Computed values

crystal & symmetry & case & functional & remark & result & experiment \\
\hline
kagome-staircase Ni$_3$V$_2$O$_8$ & - & - & PBE+U & - & net spin moment 0.15 μB per atom & - \\
GaMo$_4$S$_8$ & F$\bar{4}$3m & - & r²SCAN0 & - & net spin moment 0.08 μB per atom & - \\
SbSeI & Pnma & - & r²SCAN & - & formation energy per atom -0.36 eV atom⁻¹ & formation enthalpy = -0.2671 eV/atom (powder, 298 K, electromotive force) \\
Eu$_2$W$_3$O$_{12}$ & C2/c & - & PBE0 & - & calculated E$_g$ 4.09 eV & - \\
α-SnSe & Pnma & - & PBE0 & - & a 11.681 Å; lattice parameter b 4.134 Å; c-axis length 4.635 Å & a = 11.501, b = 4.153, c = 4.445 Å (orthorhombic Pnma layered, 295 K, earlier experimental crystal structure, on the paper's own axes) \\
skutterudite IrSb$_3$ & - & - & revPBE & - & longitudinal sound velocity 4.40 km/s; transverse sound velocity 2.57 km/s; Θ$_D$ 285 K & longitudinal speed of sound = 4675 m/s (skutterudite, 298 K, ultrasonic), transverse speed of sound = 2717 m/s, or 2.717 km/s (skutterudite, 298 K, ultrasonic), Debye temperature = 303 K (skutterudite) \\
Na$_3$MoO$_4$Cl & P4/nmm & - & HSE & - & a 7.514 Å; c-axis length 5.354 Å & a = 7.494, c = 5.341 Å (296 K, diffraction) \\
layered perovskite Sr$_2$RuO$_4$ & - & - & MS2 & - & isotropic modulus of rigidity 72.9 GPa; Young's modulus of a randomly oriented polycrystal 188 GPa; ν$_{iso}$ 0.286; elastic stiffness constant C$_{11}$ 298 GPa; elastic stiffness constant C$_{12}$ 61.8 GPa; elastic stiffness constant C$_{13}$ 88.0 GPa & shear modulus = 66.79 GPa (single crystal, 295 K), C11 = 232 GPa (single crystal, 300 K, resonant ultrasound spectroscopy), C12 = 128 GPa (single crystal, 4 K, pulse-echo ultrasound), C13 = 85 GPa (tetragonal layered perovskite, single crystal, 4 K, resonant ultrasound spectroscopy) \\
B2 TlBr & - & - & RPBE & negative for an imaginary frequency, so the structure is unstable in this method & long-wavelength transverse optical (TO) phonon frequency -29.6 cm^-1 & zone-centre TO phonon = 43 cm⁻¹ (table mostly at 300 K) \\
orthorhombic SrHfO$_3$ & Pnma & - & r²SCAN+rVV10 & - & formation energy per atom -3.71 eV atom⁻¹ & formation enthalpy = -1784 kJ/mol (298 K, Kubaschewski's thermochemical tables) \\
CsNbB$_2$O$_6$ & Pmn2$_1$ & at the r2SCAN geometry & G0W0 from r²SCAN & - & calculated E$_g$ 5.80 eV & - \\
orthorhombic BeSiN2 & Pna21 & - & r²SCAN+D3 & - & isotropic modulus of rigidity 191 GPa; Young's modulus of a randomly oriented polycrystal 452 GPa; ν$_{iso}$ 0.187; elastic stiffness constant C$_{11}$ 536 GPa; elastic stiffness constant C$_{12}$ 129 GPa; elastic stiffness constant C$_{13}$ 81.0 GPa & - \\
monoclinic SmNbO$_4$ & - & - & HSEsol & - & formation energy per atom -3.35 eV atom⁻¹ & - \\
Tl$_6$SI$_4$ & P4/mnc & geometry optimized at the r²SCAN+rVV10 level & HISS & - & calculated E$_g$ 2.14 eV & band gap = 2.04 eV \\
Gd$_4$GaSbS$_9$ & Aea2 & - & vdW-DF2 & - & a 14.005 Å; lattice parameter b 14.445 Å; c-axis length 14.632 Å & a = 13.573, b = 13.896, c = 14.098 Å (293 K, diffraction, on the paper's own axes) \\
monoclinic La$_2$Ti$_2$O$_7$ & - & at the r2SCAN geometry & DD-RSH-CAM with spin-orbit coupling & - & calculated smallest direct band-gap energy E$_g$,dir 5.60 eV & band gap = 3.8 eV (monoclinic perovskite) \\